DFT results

According to PET-OMat-S (machine-learned potential), CaO$_{6}$PtRh (P312, no. 149) has a mean atomic volume of 13.2 Å^3/atom.
At the WC level, NbO$_{3}$Tl (R3m, no. 160) shows an electron effective mass m* of 1.01 m_e.
According to r²SCAN+D3(BJ)+SOC, Cd5S2Te3 (Imm2) (remark: doubtful: it includes the strain energy of another functional's geometry) has a ΔH$_{f}$ of -0.62 eV atom⁻¹.
According to DFT (PBEsol), Ca2Cu2AsSb (P-6m2) has a stiffness matrix element C33 of 70.46 GPa, a stiffness matrix element C44 of 34.80 GPa, a Poisson's ratio (Voigt–Reuss–Hill average) of 0.240, a longitudinal acoustic velocity (polycrystalline average) of 4.679 km/s, an isotropic aggregate V$_{S}$ of 2.737 km/s and a θ$_{D}$ from the mean sound velocity of 327.6 K.
According to r2SCAN meta-GGA, FeHfNiSi$_{2}$ (I$\bar{4}$m2, no. 119) has a mean atomic volume of 13.3 Å^3/atom.
At the DFT (PBEsol) level, InAl5Sb6 (R3) shows a bulk modulus of 52 GPa.
At the DFT-LDA level, GaAl6P7 (I-4m2) shows a ΔH$_{f}$ of -0.58 eV atom⁻¹.
At the HSE06 hybrid DFT level, Li3Au3H4F2 (Cm) shows an average distance from H to the nearest atom of 1.608 angstrom and an average distance from F to the nearest atom of 1.908 angstrom.
At the r2SCAN meta-GGA level, Ge$_{2}$S$_{8}$SiSn (P$\bar{4}$, no. 81) shows a stiffness matrix element C33 of 44.49 GPa, a stiffness matrix element C44 of 25.72 GPa, a Poisson's ratio (Voigt–Reuss–Hill average) of 0.228, a longitudinal acoustic velocity (polycrystalline average) of 3.760 km/s, an isotropic aggregate V$_{S}$ of 2.232 km/s and a θ$_{D}$ from the mean sound velocity of 252.1 K.
At the optB88-vdW level, CdSb$_{2}$Sr$_{2}$ (Cmc2$_{1}$, no. 36) shows a ΔH$_{f}$ of -0.90 eV atom⁻¹.
According to r²SCAN+rVV10, SnPbGe2Te6 (P312) (-1% biaxial strain in the (0001) plane) (remark: without LO-TO splitting) has a highest phonon wavenumber at q = 0 (without LO–TO splitting) of 271 1/cm.
At the r²SCAN+SOC level, CdCuHf (P4/nmm, no. 129) shows a ΔH$_{f}$ of 0.15 eV atom⁻¹.
According to DFT (PBEsol), Rb2InBiBr6 (R3) has a bulk modulus of 15 GPa.
At the DFT (PBEsol) level, In$_{5}$P$_{4}$Sb (I$\bar{4}$, no. 82) shows an electron effective mass m* of 0.03 m_e.
According to DD-RSH-CAM, HfO$_{4}$Sn (Cmmm, no. 65) has a calculated direct band gap of 5.334 eV.
According to SevenNet-l3i5 (machine-learned potential), Sr2In2O2Te3 (C2/m) has an isotropic shear modulus μ (Hill approximation) of 13.96 GPa, a Hill-averaged Young's modulus of 36.50 GPa, a Poisson's ratio (Voigt–Reuss–Hill average) of 0.308, a longitudinal acoustic velocity (polycrystalline average) of 3.000 km/s, an isotropic aggregate V$_{S}$ of 1.581 km/s and a θ$_{D}$ from the mean sound velocity of 175.2 K.
According to DFT (PBEsol), GeIrLiZr (F$\bar{4}$3m, no. 216) has a mean atomic volume of 15.0 Å^3/atom.
According to HSE06 hybrid DFT, Ga3N2Sb (Cm) (remark: doubtful) has a density of states within about 0.4 eV of the Fermi energy of 0.117 states/eV per atom.
At the DFT (PBEsol) level, CuLaS$_{2}$ (P3m1, no. 156) (at 1 GPa) (remark: without LO-TO splitting) shows a highest phonon wavenumber at q = 0 (without LO–TO splitting) of 333 1/cm.
According to DFT (PBEsol), Mg2TaN3 (C2/m) has a wavenumber of the lowest-lying optical phonon at the Brillouin zone centre (negative if imaginary) of 51.78 1/cm, a mean electronic dielectric constant ε$_{∞}$ of 8.258 and a polarization-averaged long-wavelength refractive index of 2.874.
At the rVV10 level, Se (Cmcm) shows a mean atomic volume of 29.9 Å^3/atom. When Se (P21/c) is measured, the volume is 28.47 Å³/atom (173 K, diffraction).
According to HSE06 hybrid DFT, In4GaP2As3 (R3m) (remark: doubtful: it includes the strain energy of another functional's geometry) has a ΔH$_{f}$ of -0.35 eV atom⁻¹.
At the r2SCAN meta-GGA level, GeLu$_{2}$S$_{2}$Si (P$\bar{4}$m2, no. 115) shows a density of 7.398 g/cm³, a mean nearest-neighbour distance of 2.657 angstrom, an average nearest-neighbor distance around Ge (CN = 4) of 2.588 angstrom and an average nearest-neighbor distance around Si (CN = 4) of 2.588 angstrom.
According to DFT-LDA, Li$_{2}$S$_{2}$Se$_{2}$SnZn (C2, no. 5) has a reciprocal of the direction-averaged inverse hole effective mass of 0.520 m_e.